DFT results

trigonal Mg₂HgF₆ (P3̄1m, no. 162); r2SCAN; magnetic moment per atom: 0.00 Bohr magnetons per atom
tetragonal BaLaCuO₂(BO₃) (P4bm, no. 100); r2SCAN; V/N: 13.0 Å^3/atom; vs measured: volume 12.96 Å³/atom (diffraction)
mullite-type Bi₂Fe₄O₉, (010)-oriented surface; r2SCAN+U; E_vac − E_VBM: 5.50 eV
rhombohedral MgMnTi₂O₆ (R3, no. 146); r2SCAN; magnetic moment per atom: 0.00 Bohr magnetons per atom